First-principles data

Calculations on MnHgSe2 [R-3m] with r2SCAN meta-GGA yield a volume of 24.3 Å³ per atom. With DFT (PBEsol), we obtain for a (1 1 0)-oriented MnCoPtGa surface [F-43m] (4.2 Å thick film) a vacuum work function of 4.69 eV. With M06-SX, we obtain for BiVO4 (bismuth orthovanadate) [Pbcn] a computed electronic band gap of 4.40 eV. Calculations on P replacing Mg (P_Mg) (site 2 of 2) in beta-magnesium molybdate (1 in every 4 substituted) with optB88-vdW yield a computed maximum bandgap in the neighbourhood of the Fermi energy of 1.771 eV and a computed energy separation between the highest filled and lowest empty states of 0.062 eV. In the lab, undoped MgMoO4 (C2/m) shows a band gap of 4.97 eV (single crystal, optical absorption edge). With BEEF-vdW, we obtain for a neutral As-on-Sc antisite (next to 4 As and 2 Se) in Sc2AsSe [P4/mmm] (32-atom cell) a density of states within about 0.4 eV of the Fermi energy of 0.470 states/eV per atom. With optPBE-vdW, we obtain for Bi replacing Ge (Bi_Ge) (site 1 of 3) in ordered Sn0.4Ge0.3Si0.3 [Cm] (1 in every 9 substituted) a density of states within about 0.4 eV of the Fermi energy of 0.197 states/eV per atom. Calculations on the (11-20) surface of Zr2PbC [P63/mmc] (6.7 Å film) with PET-MAD-S 1.6 (machine-learned potential) yield a surface formation energy of 1.93 J m⁻². Calculations on HfTi2V2N5 [I4/mmm] with MACE-MPA-0 (machine-learned potential) yield a volume of 9.8 Å³ per atom. Calculations on a (0 1 0)-oriented Ga5P2AsSb2 surface [Imm2] (8.1 Å thick film) with HISS yield an E_vac − E_CBM of 3.84 eV. With r2SCAN meta-GGA, we obtain for Cd6NiPtAu4 [I4/mmm] a crystal density of 13.24 g/cm^3, an average nearest-neighbor distance of 2.862 Å, a cell parameter a of 4.281 Å, a length of lattice vector c of 23.48 Å, a mean interatomic distance between platinum and its 12 nearest neighbouring atoms of 2.867 Å and a mean interatomic distance between nickel and its 12 nearest neighbouring atoms of 2.867 Å. With HSE06 hybrid DFT, we obtain for Hf4CoAg [P4/mmm] a density of states within about 0.2 eV of the Fermi energy of 0.389 states/eV per atom, a spin polarization around the Fermi energy of -32.27 % and a highest spin moment of any atom of 1.641 Bohr magnetons. Calculations on the (110) surface of Pd5Zn6 [C2/m] (10.5 Å film) with r2SCAN meta-GGA yield a surface formation energy of 1.31 J m⁻². Calculations on Nb2PdSi2 [P4/mbm] with vdW-DF2 yield a density of states within about 0.2 eV of the Fermi energy of 0.571 states/eV per atom. Calculations on Bi replacing As (Bi_As) in CdAs2 (cadmium diarsenide) [I4122] (1 in every 16 substituted) with LAK yield a computed maximum bandgap in the neighbourhood of the Fermi energy of 0.757 eV and a computed energy separation between the highest filled and lowest empty states of 0.757 eV. Experiment gives undoped CdAs2 (I4122) a band gap of 0.99 eV (300 K, optical absorption). Calculations on FeB (iron monoboride) [Cmcm] with r²SCAN-L yield a density of states within about 0.4 eV of the Fermi energy of 0.614 states/eV per atom, a spin polarization around the Fermi energy of -46.78 % and a highest spin moment of any atom of 1.755 Bohr magnetons. In the lab, FeB (Pnma) shows an ordered moment of 1.1 μB (for Fe, 4 K, magnetisation). Calculations on a neutral Sn-on-Sr antisite (Sn_Sr) (7-fold site) in Sr2SnS3Se [Ama2] (cell size N_atoms = 28) with TASK yield a computed maximum bandgap in the neighbourhood of the Fermi energy of 2.883 eV and a computed energy separation between the highest filled and lowest empty states of 2.883 eV. Calculations on Fe3AlN4 [R3m] with DFT (PBEsol) yield a density of states within about 0.4 eV of the Fermi energy of 0.593 states/eV per atom and a spin polarization around the Fermi energy of -4.62 %. Calculations on BaRh4Sn6 [I-42m] with PET-OMAD-S (machine-learned potential) yield a wavenumber of the lowest-lying optical phonon at the Brillouin zone centre (negative if imaginary) of 62.51 cm⁻¹. With WC, we obtain for a neutral Ag-on-Mg antisite (Ag_Mg) in Mg2Sc3Ag3 [P-1] (32-atom supercell, elemental reference states) (remark: doubtful: it includes the strain energy of another functional's geometry) a defect formation enthalpy ΔHf of -0.24 eV. With optB88-vdW, we obtain for a (1 1 0)-oriented TiIrZn2 surface [F-43m] (6.5 Å thick film) (remark: doubtful: it includes the strain energy of another functional's geometry) a surface formation energy of 1.60 J m⁻². Calculations on ordered GaP0.25As0.75 [Cm] with HSE06 hybrid DFT yield a computed maximum bandgap in the neighbourhood of the Fermi energy of 1.613 eV and a computed energy separation between the highest filled and lowest empty states of 1.613 eV. In experiments on GaP0.25As0.75 (alloy, F-43m), the band gap is 1.72 eV (film, photoluminescence). Calculations on 1T-ZrTe2 [P-3m1] with vdW-DF3-opt2 yield a density of states within about 0.4 eV of the Fermi energy of 0.317 states/eV per atom. Calculations on Ag replacing Cu (Ag_Cu) (site 1 of 2) in PtCu6Zn [P-6m2] (1 in every 18 substituted) with r2SCAN meta-GGA yield a cell parameter a of 5.194 Å, a length of lattice vector c of 4.255 Å, an average of the 12 shortest interatomic distances from the doping site of 2.652 Å and a relative variation of the volume per atom of 2.102 %. Calculations on Li substituting for In in rock-salt InSe [Fm-3m] (1 in 16) with PET-OMat-S (machine-learned potential) yield an energy of substitution of -1.48 eV. With DFT (PBEsol), we obtain for VCrFe5 [I4mm] a computed electronic band gap of 0.00 eV. Calculations on TaNi6Ga [P4/mmm] with r2SCAN meta-GGA yield a density of states within about 0.4 eV of the Fermi energy of 0.402 states/eV per atom. Calculations on a (1 1 0)-oriented La2OSe2 surface [Cmc21] (4.0 Å thick film) with PBEsol+D3(BJ) (remark: doubtful: it includes the strain energy of another functional's geometry) yield a surface formation energy of 1.10 J m⁻². With HSE06+D3(BJ), we obtain for NbW3S8 [Pm] a computed electronic band gap of 0.00 eV. With r²SCAN+D3(BJ)-ATM, we obtain for Au substituting for Hg in HgRhF6 [R-3] (1 in 4) a total magnetic moment per cell of 5 Bohr magnetons and a highest spin moment of any atom of 0.868 Bohr magnetons. With mBEEF, we obtain for Ti5Ta3C4 [Cm] a density of states within about 0.4 eV of the Fermi energy of 0.597 states/eV per atom. With HSE06 hybrid DFT, we obtain for Ge replacing P (Ge_P) (site 2 of 2) in BaH2SiP4O14 [P-1] (1 in every 8 substituted) a cell parameter a of 4.690 Å, a lattice constant b of 6.742 Å, a length of lattice vector c of 9.266 Å, an average of the 4 shortest interatomic distances from the doping site of 1.740 Å and a relative variation of the volume per atom of 2.295 %. With r2SCAN meta-GGA, we obtain for a (1 0 0)-oriented SrIrBN surface [P4/nmm] (9.4 Å thick film) an average nearest-neighbor distance of 1.899 Å, a geometric slab thickness excluding atomic radii of 7.519 Å and a smallest interatomic separation of 1.343 Å.